DFT results

## PtAgCuAl [No. 47], (001) biaxial strain, ε = -1%
SCAN results
calculated band gap: 0.00 eV

## CsCl-type CuPd, (001) in-plane biaxial strain of +2%, no out-of-plane cell relaxation
AM05 results
calculated band gap: 0.00 eV
measured: unstrained CuPd (Pm-3m): band gap = 0 eV (metallic, no gap)

## InAlN2 [P3m1], -1% biaxial strain in the (0001) plane
GW (G0W0 from PBE) results
calculated band gap: 1.68 eV
measured: Al0.5In0.5N (alloy, wurtzite, P63mc): optical gap = 2.56 eV (film, sputtered on sapphire, degenerate n-type 10^20-10^21 cm-3, Burstein-Moss shifted)

## In2GaAl3P6 [No. 8], uniaxial strain ε = -2% along [010]
HSE06@PBE results
calculated band gap: 1.92 eV

## Sc2Ge2Se5 [No. 164]
rev-vdW-DF2 results
calculated band gap: 0.78 eV

## Ba2TiSnO6 [No. 25]
HSE06 results
calculated band gap: 3.32 eV

## Ti4N4SO [No. 8], [100], [010] shear strain component = +4.5%
r2SCAN results
calculated band gap: 2.04 eV

## Ge2Sn5C [No. 6]
PBE results
calculated band gap: 0.00 eV